Calculated properties

Calculations on rock-salt sodium hydride with DFT-PBE yield a mean electron effective mass of 0.48 m_e.

Experimentally, AgGaTe2 (I-42d) has a volume of 29.51 Å³/atom (diffraction). Calculations on silver gallium telluride (I-42d) with DFT-PBE yield a volume of 31.5 Å³/atom.